According to hybrid DFT (HSE06), a native Zr interstitial in ZrSrF$_{6}$ (No. 67) (remark: further charges may be stable) has a transition level (+3/+4) above E$_{v}$ of 4.46 eV, a transition level (+3/+4) below E$_{c}$ of 4.26 eV, a triple donor level (+2/+3) above E$_{v}$ of 5.24 eV, a triple donor level (+2/+3) below E$_{c}$ of 3.48 eV, a double donor level (+1/+2) above E$_{v}$ of 7.25 eV and a double donor level (+1/+2) below E$_{c}$ of 1.47 eV.
At the DFT (r2SCAN) level, a neutral O vacancy in La2ScMgO (lanthanum scandium magnesium oxide) (P4/mmm) (in the oxygen-rich limit) shows an unrelaxed formation energy E$_{f}$ of 7.19 eV and a change in net magnetic moment of 0.0 μ_B.
At the r²SCAN with HSE06 band edges level, Er on Si's site in zinc-blende GeSi (F-43m) shows a number of unpaired electrons outside 4f shells in charge state +1 of 0.00, a number of unpaired electrons outside 4f shells in charge state 0 of 1 and a number of unpaired electrons outside 4f shells in charge state -1 of 0.00.
According to DFT (r2SCAN), the (110) surface of CrNiAs2 (Pnnm) (ending in As over 2 Cr) has a work function Φ of 4.38 eV.
At the r²SCAN+U level, V$_{13}$BaO$_{18}$ (No. 1) shows an atomic volume of 10.8 A^3/atom. In experiments on V13BaO18 (R-3), the volume is 10.09 Å³/atom (diffraction).
At the DFT (r2SCAN) level, a configurationally random alloy of C$_{1-x}$Sn$_{x}$ (x = 0.033) (No. 227) shows an average C–C nearest-neighbor distance of 1.57 Å and an average nearest-neighbor distance d(C–Sn) of 1.93 Å.
According to DFT (r2SCAN), the (100) surface of As2O5 (P41212) (ending in 2 O over As) has a specific surface energy of 0.81 J m⁻².
At the r²SCAN with HSE06 band edges level, antisite Si on the Ga sublattice in Ga$_{2}$SrSi$_{2}$O$_{8}$ (No. 15) (on the 8f position with (x, y, z) = (0.13, 0.07, 0.88)) shows an unpaired electron count at charge +1 of 0.00 and an unpaired electron count at charge 0 of 1.
At the r²SCAN+U level, the (110) face of tetragonal spinel Mn$_{2}$ZnO$_{4}$ (a half-occupied layer of Zn termination above 2 O, from the bulk band edges) shows an ionization energy of 5.04 eV.
At the DFT (r2SCAN) level, a configurationally random alloy of Ti$_{2}$Ga$_{0.25}$Ge$_{0.75}$C (No. 194) shows a formation energy of -0.89 eV per atom.
According to DFT (r2SCAN), the (111) surface of Ru2NbAl (Fm-3m) (ending in half a plane of Ru over Al and, on the other side, ending in half a plane of Ru over Nb) has a mean E$_{surf}$ of 3.33 J m⁻² and a mean tensile surface stress averaged over in-plane directions of 2.8 N/m.
According to r²SCAN+rVV10, GaIn$_{7}$P$_{8}$ (No. 216) has a Ga–P nearest-neighbor distance of 2.41 Å and an In–P nearest-neighbor distance of 2.52 Å.
According to DFT (r2SCAN), the (100) face of Rh$_{2}$TaCa (No. 123) (2 Rh termination above CaTa) has a work function Φ of 3.92 eV.
According to r²SCAN with HSE06 band edges, interstitial Al in B-Ta2O5 (C2/c) (remark: further charges may be stable) has a triple donor level (+2/+3) above E$_{v}$ of 3.98 eV and a triple donor level (+2/+3) below E$_{c}$ of 0.71 eV.
At the DFT (r2SCAN) level, interstitial Mn (Mn$_{i}$) diffusion in hexagonal La$_{2}$O$_{3}$ (No. 164) (q = +2, unpaired electrons: 5) (remark: The lowest form's or the saddle's largest moves, in the smaller cell and then in HSE06, add up to over 0.8 Å, so HSE06's value is less sure) shows a migration barrier within the (0 0 1) plane of 0.60 eV and an E$_{m}$ (3D, upper bound) of 2.09 eV.
At the DFT (r2SCAN) level, the (001) surface of MgIr3Ga2 (P4/mmm) (ending in half a plane of Ir over Ga) shows an outward relaxation of surface Ir atoms relative to the slab center of -0.23 Å.
At the DFT (r2SCAN) level, a random alloy of Y1.5La1.5Ru (Pnma) (remark: The cell didn't keep the structure that is given, since the atoms of one kind of site moved 0.26 Å together, so its values are those of a distorted form) shows an atomic volume of 29.2 A^3/atom.
At the hybrid DFT (HSE06) level, a Ga–Y defect pair (Ga$_{Hf}$–Y$_{Zr}$) in ZrHfO$_{4}$ (No. 7) (ordered alloy phase) (remark: the host may rearrange around Ga_Hf–Y_Zr(+2); the host may rearrange around Ga_Hf–Y_Zr(+1)) shows a double donor level (+1/+2) above E$_{v}$ of 0.40 eV and a double donor level (+1/+2) below E$_{c}$ of 5.19 eV.
According to DFT (r2SCAN), a Zn–vacancy defect pair (Zn$_{Ga}$–V$_{Ga}$) in GaN (remark: Zn_Ga–v_Ga(0) can rearrange into a lower defect; the host may rearrange around Zn_Ga–v_Ga(0); Zn_Ga–v_Ga can rearrange into a lower defect) has an E$_{bind}$ (Zn$_{Ga}^{-1}$ + V$_{Ga}^{+1}$ ⇌ (Zn$_{Ga}$-V$_{Ga}$)$^{0}$, isolated defects minus complex) of 0.42 eV.
At the r²SCAN+rVV10 with HSE06 band edges level, a Te monovacancy in In$_{2}$Ag$_{2}$TeSe$_{3}$ (No. 5) (remark: further charges may be stable) shows an unpaired electron count at charge +2 of 0.00, an unpaired electron count at charge 0 of 0.00 and an unpaired electron count at charge -1 of 1.
At the hybrid DFT (HSE06) level, a Ca–Si defect pair (Ca$_{Y}$–Si$_{Y}$) in cubic Y$_{2}$O$_{3}$ shows a metastable acceptor level (-1/0) above E$_{v}$ of 5.16 eV, a metastable acceptor level (-1/0) below E$_{c}$ of 0.50 eV, a metastable double acceptor level (-2/-1) above E$_{v}$ of 4.80 eV and a metastable double acceptor level (-2/-1) below E$_{c}$ of 0.86 eV.
According to DFT (r2SCAN), the (010) face of Ga$_{3}$Pd$_{7}$ (No. 12) (Ga3Pd7 termination above Ga3Pd7) has a work function Φ of 4.60 eV.
According to DFT (r2SCAN), the (100) face of Al$_{8}$Fe$_{4}$Ho (No. 139) (HoAl$_{4}$ termination above Al) has a work function Φ of 4.26 eV.
According to r²SCAN with HSE06 band edges, O on S's site in KTaS5 (P21/c) (site 4e at 0.2 0.22 0.81) has an unpaired electron count at charge +1 of 1, an unpaired electron count at charge 0 of 0.00 and an unpaired electron count at charge -2 of 0.00.